DFT results

Task: estimate the r²SCAN+rVV10 result for C₁₁H₁₅CuN₃O₅ (P-1, triclinic).
Answer: calculated least direct gap 1.83 eV

Q: What does HSE06 give for Li3Tl3PdO8 (R-3m)?
A: The calculated least direct gap is 2.28 eV, the calculated band gap with spin-orbit coupling is 2.26 eV and the calculated least direct gap with spin-orbit coupling is 2.26 eV.

Q: What does HSE06 give for Sr2VS4 (Pnn2)?
A: The calculated least direct gap is 1.77 eV.

Q: What does HSE06 give for ordered Rb₂Mg₀.₅Cd₀.₅Pb (C2/m, monoclinic)?
A: The calculated least direct gap is 0.50 eV, the calculated band gap with spin-orbit coupling is 0.16 eV and the calculated least direct gap with spin-orbit coupling is 0.50 eV.

Task: estimate the HSE06 result for AlGa₂N₃ (Imm2, orthorhombic).
Answer: calculated least direct gap 3.77 eV and calculated band gap with spin-orbit coupling 3.77 eV
Experiment gives AlGa2N3 (alloy, P63mc) a band gap of 4.09 eV (film, photoluminescence peak).

Q: What does HSE06 give for PuY₂Sr₃N₆ (C2/m, monoclinic)?
A: The calculated least direct gap is 1.60 eV.

Task: estimate the r2SCAN result for adolfpateraite (KUO₂(SO₄)(OH)·H₂O).
Answer: calculated least direct gap 2.65 eV and calculated band gap with spin-orbit coupling 2.31 eV

Q: What does HSE06 give for vanadium(IV) oxide (P4/ncc, tetragonal)?
A: The calculated least direct gap is 2.47 eV.

Q: What does r²SCAN+rVV10 give for UKCsS₃ (C2/c, monoclinic)?
A: The calculated least direct gap is 0.69 eV and the calculated band gap with spin-orbit coupling is 0.58 eV.

Task: estimate the HSE06 result for KLiCdSe2 (P3m1).
Answer: calculated least direct gap 2.10 eV, calculated band gap with spin-orbit coupling 1.96 eV and calculated least direct gap with spin-orbit coupling 1.96 eV

Task: estimate the HSE06 result for Pr2OCl3 (C2/m) (remark: 4f levels left out).
Answer: calculated least direct gap 1.68 eV

Q: What does HSE06 give for CaGeCl4 (C2)?
A: The calculated least direct gap is 4.60 eV and the calculated band gap with spin-orbit coupling is 4.19 eV.